First-principles data

diamond cubic silicon [Fd-3m] by Tersoff (force field) => K0 98 GPa; vs experiment: bulk modulus = 99 GPa (diamond)
SnNF [F-43m] by r²SCAN => K0 169 GPa
Li2Pt [P6/mmm] by PET-OMat-S (machine-learned potential) => K0 68 GPa
In6AlN2As5 [Cm] by PET-OMat-S (machine-learned potential) => K0 61 GPa
GaBP2 [R3m] by PW91 => K0 100 GPa
Al5P4As [I-4] by PBEsol => K0 84 GPa
silver gallium oxide [P4/mmm] by PBE+D3(BJ) => K0 111 GPa; vs experiment: AgGaO2 (3-layer polytype, R-3m): bulk modulus = 169 GPa (powder, synchrotron XRD to 9.7 GPa)
face-centered cubic platinum by PBEsol => K0 285 GPa; vs experiment: bulk modulus = 276.4 GPa (300 K, Vinet fit, shock compression)
CdSc2O4 [Fd-3m] by PBE => K0 140 GPa
MgLiP [P-62m] by PBE => K0 59 GPa
Mo6PtAl [P-4m2] by EAM (force field) => K0 231 GPa
Ga3P2As [P3m1] by PBE => K0 71 GPa